Crystal	Symmetry	Case	Theory	Remark	Result	expt.
monoclinic Al3Ga2InN6	#6	-	r2SCAN meta-GGA	-	volume 11.5 Å³ per atom	-
orthorhombic Mg3O4Zn	#65	-	GGA-PBE	-	volume 9.7 Å³ per atom	-
rocksalt INa	-	(110) in-plane biaxial strain of +2.4%, no out-of-plane cell relaxation	GGA-PBEsol	without LO-TO splitting	top optical phonon 109 cm⁻¹	INa (Fm-3m): highest zone-centre phonon = 115 cm⁻¹ (film, far-infrared transmission)
tetragonal GeMgO2	#99	under 6 GPa pressure	rev-vdW-DF2	-	lattice constant a 3.719 Å; lattice constant c 3.677 Å; density 4.210 g/cm³; mean distance to the nearest neighbour 1.994 Å; shortest distance from Mg to its first shell of neighbours 1.971 Å; longest distance from Mg to its first shell of neighbours 1.971 Å	-
V6PN2	P312	-	DFT-LDA	-	volume 11.3 Å³ per atom	-
NbSiC2	P3m1	-2.4% biaxial strain in the (0001) plane, other dimensions held	GGA-PBE	-	mean distance to the nearest neighbour 1.945 Å; shortest distance from C to its first shell of neighbours 1.889 Å; longest distance from C to its first shell of neighbours 2.060 Å	-
Ge5SiN8	R-3m	-	WC	-	hole mass (harmonic mean over directions) 0.747 m_e	-
cubic Ba2O6ReTi	#225	-	r2SCAN meta-GGA	-	net moment 0.22 μB per atom	-
orthorhombic CdS2Se2Zn3	#35	(100) biaxial strain, ε = +0.8%	GGA-PBE	-	mean electron mass 0.11 electron masses	-
orthorhombic MnNi2P2Sc	#31	(001) biaxial strain, ε = +1%	GGA-PBEsol	-	volume 12.6 Å³ per atom	-
rhombohedral LaY	#160	(0001) biaxial strain, ε = -0.5%	AM05	-	density of states within about 0.2 eV of the Fermi level 1.548 states/eV per atom	-
monoclinic Al3Cu5	#10	-	SevenNet-0 (machine-learned potential)	without LO-TO splitting	top optical phonon 326 cm⁻¹	-
trigonal MgN2Si	#156	-	HSEsol	-	calculated smallest direct gap 2.725 eV	MgN2Si (Pna21): smallest direct gap = 6.35 eV (film, optical transmittance)
AgTlTe	Pnma	+0.8% biaxial strain in the (001) plane	HSE06@PBE	-	calculated band gap 1.14 eV	-
rhombohedral Hg4PbSeTe4	#160	-	r2SCAN meta-GGA	-	volume 36.5 Å³ per atom	-
monoclinic Co3Ge2Ni	#6	-	vdW-DF-cx	doubtful: it includes the strain energy of another functional's geometry	energy of formation -0.16 eV per atom	-